At the PET-OMAD-S (machine-learned potential) level, orthorhombic Mo5Ta in Cmmm ((001) in-plane biaxial strain of -1%) shows a mean atomic volume of 15.5 A^3/atom. At the MACE-MPA-0 (machine-learned potential) level, tetragonal Ni2LaP2 in I4/mmm shows a mean atomic volume of 15.3 A^3/atom. As measured, it has a volume of 15.47 Å³/atom (diffraction).